ScTa2WC4 (P4/mmm), (001) surface / RPBE / adsorption energy of H by RPBE: -0.02 eV / adsorption energy of N by RPBE: -0.22 eV / adsorption energy of H less that of N by RPBE: 0.20 eV
Cu3O4 (P-1, triclinic) / r²SCAN+U+rVV10 / net magnetic moment: 0.0 μB per atom
Cs4Na2Li2Cu2Ga2Se5S3 (C2) / HSEsol / formation energy: -1.1 eV per atom
AgAlO2 (P63/mmc), neutral O vacancy / DFT-r2SCAN / change of the net moment by a vacancy: 0.00 μB
Ba5In2Hf2O11F2 (001) surface (I4/mmm, tetragonal) / DFT-r2SCAN / surface energy: 0.3 J/m²
MnHf3Se7 (Pnma, orthorhombic) / DFT-HSE06 / calculated least direct gap: 1.33 eV
MgAl2SnP4 (Pc, monoclinic) / DFT-r2SCAN / density: 2.95 g/cm³ / energy above competing phases: 11 meV/atom / cohesive energy: 3.78 eV/atom
KB5C (P31, trigonal) / r²SCAN+rVV10 / formation energy: -0.2 eV per atom
Ti4Ni2C3 (P-3m1, trigonal) / DFT-r2SCAN / density: 5.60 g/cm³ / energy above competing phases: 194 meV/atom / cohesive energy: 6.29 eV/atom / states at Fermi level: 0.31 per eV per atom
Mg2Pd7CdB2 (Cmmm, orthorhombic) / DFT-r2SCAN / bulk modulus: 145 GPa
Ge2Si (P-42m, tetragonal) / DFT-r2SCAN / bulk modulus: 80 GPa
Y4V3SiO16 (C222, orthorhombic) / r²SCAN+U (remark: the magnetic order is undecided) / net magnetic moment: 0.0 μB per atom
SrCaO(O2) (P4/nmm, tetragonal) / DFT-HSE06 / calculated band gap: 4.5 eV
Ag3CdAl2 (P-6m2) / DFT-r2SCAN / net magnetic moment: 0.0 μB per atom
La2PdGe (P21/m, monoclinic) / DFT-r2SCAN / shear modulus: 24 GPa / Young's modulus: 63 GPa
GdAs23Te12Se24 (Cm) / DFT-HSE06 / calculated band gap: 1.1 eV
Cu2HfSi2S6 (C2, monoclinic) / DFT-r2SCAN / net magnetic moment: 0.0 μB per atom
LiPt (R-3m, rhombohedral) / DFT-r2SCAN / volume: 14 Å³ per atom [experimental value: LiPt (P-6m2): volume = 13.62 Å³/atom (diffraction)]
PdBi3 (C2/c) / DFT-r2SCAN / density: 11.01 g/cm³ / energy above competing phases: 44 meV/atom / cohesive energy: 2.85 eV/atom / states at Fermi level: 0.39 per eV per atom
ZnAlON (P41) / DFT-r2SCAN / net magnetic moment: 0.0 μB per atom
Li2WO4 (P-1, triclinic) / DFT-r2SCAN / shear modulus: 23 GPa / Young's modulus: 60 GPa
Mg4As2Te (Fd-3m, cubic), carriers: holes / HSE06 with spin-orbit coupling where it matters, at 300 K / density-of-states mass of the holes in HSE06: 1.09 mₑ
ordered Hg0.5Cd0.5S (11-20) surface (P3m1, trigonal) / the study of adsorption in HSE06 (starting from r²SCAN+rVV10's structures) / adsorption energy of CO by HSE06: -0.17 eV
AlTi2S6 (P-31m), (11-22) surface / vdW-DF3-opt2 / work function: 5.3 eV